tetragonal Fr₂K₂OI₂ (I4/mmm, tetragonal)
functional: PET-MAD-S 1.6 (machine-learned potential)
lowest zone-center optical phonon frequency (negative if imaginary): 23.11 cm^-1

rhombohedral CsBiIn₂Br₆ (R3, rhombohedral)
functional: HSE06
lowest zone-center optical phonon frequency (negative if imaginary): 25.17 cm^-1

CuAg (P6/mmm)
functional: r²SCAN+D3(BJ)-ATM
average volume per atom: 16.3 A^3/atom

orthorhombic Fr₃CsBr₄Cl₄ (Amm2, orthorhombic)
functional: PBEsol
theoretical direct gap E_g,dir: 2.553 eV

tetragonal BaTiO3 (P4mm)
functional: HSE06
theoretical direct gap E_g,dir: 3.743 eV
observed: smallest direct gap 3.05 eV (298 K, optical absorption)

orthorhombic Nb (Cccm, orthorhombic)
functional: HISS
theoretical band gap: 0.00 eV
observed: Nb (phase not stated): band gap 0 eV (a metal, no gap)

tetragonal PtS
functional: B1WC
theoretical direct gap E_g,dir: 1.610 eV
observed: optical gap 0.8 eV (300 K, direct)

orthorhombic ordered ZnS₀.₄Se₀.₄Te₀.₂ (Imm2, orthorhombic)
functional: PET-MAD-S 1.6 (machine-learned potential)
average volume per atom: 22.5 A^3/atom

rhombohedral CsRb₂Au₃Bi₂ (R3̄m, rhombohedral)
functional: PBEsol
enthalpy of formation: -0.34 eV atom⁻¹

Ge2Si2C (R3m), +2.4% biaxial strain in the (0001) plane
functional: LDA
average DOS within approximately ±0.2 eV of the Fermi level: 0.098 states/eV per atom
ΔE vs. the undeformed cell: 11.39 meV per atom
mean biaxial stress (tension positive): 4.762 GPa

Ti3TaAl2C2 (P3m1)
functional: PET-MAD-S 1.6 (machine-learned potential)
average volume per atom: 13.9 A^3/atom

LaPdGa (C2/m)
functional: PBEsol
average DOS within approximately ±0.2 eV of the Fermi level: 0.659 states/eV per atom
Hill shear modulus: 23.33 GPa
VRH Young's modulus: 64.15 GPa
orientationally averaged unscreened plasma frequency: 3.798 eV
⟨ρλ⟩ (orientational average): 15.56 10⁻¹⁶ Ω m²
Poisson's ratio (Voigt–Reuss–Hill average): 0.375

tetragonal Ag₂WTe₄ (I4̄2m, tetragonal)
functional: rev-vdW-DF2
remark: without LO-TO splitting
ω_max(Γ): 219 cm^-1

Mg2GeO4 (Fd-3m), -1.5% uniaxial strain along [001]
functional: PET-OMAD-S (machine-learned potential)
remark: without LO-TO splitting
ω_max(Γ): 753 cm^-1
observed: unstrained Mg2GeO4 (Fd-3m): highest zone-centre phonon 777 cm⁻¹ (powder, Raman)

VPd3 (Pm-3m), +1.6% biaxial strain in the (111) plane
functional: r2SCAN
remark: not the ground state
average volume per atom: 14.9 A^3/atom
observed: unstrained VPd3 (I4/mmm): volume 14.34 Å³/atom (diffraction)

monoclinic GaSn₂ (C2/m, monoclinic)
functional: HSE06
average DOS within approximately ±0.2 eV of the Fermi level: 0.431 states/eV per atom
⟨v_F⟩: 12.04 10⁵ m/s